Simulation summary

monoclinic Au1 Cu1 I4 Rb1 Tl1 (C2), +1% [100] uniaxial strain / HSE06 (remark: without LO-TO splitting) / ω$_{max}$(Γ) 244 cm-1
tetragonal C2 Co4 Cu1 Fe1 Sc2 (I4/mmm), external pressure of 2 GPa / r2SCAN / cell volume per atom 10.9 Å^3/atom
tetragonal Ca1 O2 Sn2 Sr5 (I4/mmm) / r2SCAN / density ρ 4.696 g/cm³ / average nearest-neighbor distance 2.733 Å / lattice constant a 7.252 Å / c-axis lattice parameter 10.05 Å / mean bond length at the Ca site for 2-fold coordination 2.431 Å / mean bond length at the Sr site for 2-fold coordination 2.571 Å
orthorhombic Ge1 Hf2 Si1 (Amm2) / LAK / formation enthalpy -0.64 eV/atom
triclinic Bi2 S3 Te1 (P1) / PBEsol / bulk modulus 21 GPa
hexagonal Al$_{4}$SiC$_{4}$, +2.25% [11-20] uniaxial strain / HSE06 / calculated bandgap 1.71 eV; vs experimental value: unstrained Al4SiC4 (hexagonal wurtzite-type Al4SiC4, P63mc): band gap = 2.5 eV (phase modulated spectroscopic ellipsometry)
cubic Cu1 Ga1 Rh1 Ti1 (F-43m), +2.4% equibiaxial strain in (111) / PET-OMat-S (machine-learned potential) / E$_{strain}$ 13.15 meV per atom / direction-averaged in-plane stress σ$_{ip}$ (positive for tension) 6.018 GPa
hexagonal calcium telluride (P6$_{3}$/mmc) / HSE06 / calculated lowest direct bandgap 2.879 eV
tetragonal Al1 As4 Ga2 In1 (I-4) / HSE06 / density ρ 4.982 g/cm³ / average nearest-neighbor distance 2.483 Å / lattice constant a 5.791 Å / c-axis lattice parameter 11.55 Å / mean bond length between the As site and its 4 nearest neighbours 2.507 Å
hexagonal Fe3 Pb1 Sn2 (P6/mmm) / PBEsol (remark: not the ground state) / bulk modulus 108 GPa
tetragonal Al4 B1 P5 (I-4m2) / HSE06 / calculated lowest direct bandgap 1.807 eV
Hg6S2Te3Se (Cm) / r2SCAN / cell volume per atom 31.2 Å^3/atom
monoclinic Br3 F1 H1 Rb5 (Cm) / PBEsol / wavenumber of the lowest-lying optical phonon at the Brillouin zone centre (negative if imaginary) 28.71 cm-1 / orientationally averaged electronic relative permittivity ε$_{r}$,∞ 2.592 / isotropically averaged refractive index n(λ → ∞) 1.610
1T-palladium diselenide, applied [0001]–[1-100] shear of +1.5% / PBEsol / density of states N(E) averaged over approximately E$_{F}$ ± 0.2 eV 0.402 states/eV per atom / average Fermi velocity 5.779 10⁵ m/s / E$_{strain}$ 0.203 meV per atom / σ$_{shear}$ 0.294 GPa
tetragonal Ag2 Cd1 Ge1 Te4 (I-42m) / PBEsol / Voigt–Reuss–Hill shear modulus 14.11 GPa / Hill Young's modulus E$_{H}$ 38.47 GPa / elastic stiffness constant C$_{11}$ 58.90 GPa / elastic stiffness constant C$_{12}$ 40.85 GPa / elastic stiffness constant C$_{13}$ 41.24 GPa / elastic stiffness constant C$_{33}$ 56.98 GPa
rhombohedral Pb4 S3 Te1 (R3m) / LDA / calculated lowest direct bandgap 1.451 eV
monoclinic Ag2 In2 S3 Se1 (C2), +1.5% equibiaxial strain in (001) / PBEsol / cell volume per atom 24.9 Å^3/atom
8H-SiC (P63mc), +1% biaxial strain in the (0001) plane, other dimensions held / r2SCAN / calculated bandgap 2.11 eV; vs experimental value: unstrained SiC (8H, P63mc): band gap = 2.86 eV (indirect, exciton gap)
α-Sr2VO4 (I4/mmm) / r2SCAN (remark: without LO-TO splitting) / ω$_{max}$(Γ) 568 cm-1; vs experimental value: highest zone-centre phonon = 605 cm⁻¹ (polycrystal, 280 K, Lorentz fit to infrared reflectivity)
monoclinic Se4 Te1 W1 (P2/m) / r²SCAN+SOC / density of states N(E) averaged over approximately E$_{F}$ ± 0.4 eV 0.440 states/eV per atom
rhombohedral Se1 Te2 (R3m), -2% equibiaxial strain in (0001) / HSE06+D3(BJ) / calculated lowest direct bandgap 1.060 eV
rhombohedral La1 Pd1 Zn2 (R3m) / r2SCAN / formation enthalpy -0.55 eV/atom
orthorhombic Rh1 V1 (Cmmm), +0.8% [001] uniaxial strain / PBEsol / wavenumber of the lowest-lying optical phonon at the Brillouin zone centre (negative if imaginary) 139.9 cm-1
orthorhombic Hf1 O1 Pb2 S3 (Immm) / MACE-MPA-0 (machine-learned potential) (remark: without LO-TO splitting) / ω$_{max}$(Γ) 444 cm-1
Li2GeSe2Te (Imm2) / PBEsol / wavenumber of the lowest-lying optical phonon at the Brillouin zone centre (negative if imaginary) 48.39 cm-1
infinite-layer CaCuO$_{2}$, -1% [100] uniaxial strain / rev-vdW-DF2 / wavenumber of the lowest-lying optical phonon at the Brillouin zone centre (negative if imaginary) 106.3 cm-1
hexagonal Al1 Au1 Nb1 (P-6m2) / HISS / density of states N(E) averaged over approximately E$_{F}$ ± 0.2 eV 0.436 states/eV per atom / average Fermi velocity 3.421 10⁵ m/s
tetragonal As2 Ge2 Ti1 Zr1 (P4mm) / MACE-MPA-0 (machine-learned potential) / wavenumber of the lowest-lying optical phonon at the Brillouin zone centre (negative if imaginary) 103.3 cm-1
Rh3Al5 (P4mm) / PBEsol / wavenumber of the lowest-lying optical phonon at the Brillouin zone centre (negative if imaginary) 63.12 cm-1 / basal-plane ρ$_{e}$-ph at room temperature 10.38 micro-ohm cm / 300 K lattice-scattering resistivity along c 26.50 micro-ohm cm / EPC constant λ 0.348 / electronic mean free path at room temperature 9.129 nm
Mo3WS4Se4 (P1) / PET-MAD-S 1.6+D3(BJ) (machine-learned potential) / highest Γ-point phonon frequency of the simulation cell 412.4 cm-1 / mixing energy relative to MoSSe and WSSe in the Cm structure -0.864 meV per atom
orthorhombic Al1 Ga1 In1 P3 (Cmc2$_{1}$) / LDA / cell volume per atom 21.4 Å^3/atom
trigonal Ba1 O8 S2 Sr1 (P-3m1) / TASK (remark: doubtful) / m$_{h}$* (harmonic average over directions) 3.351 m0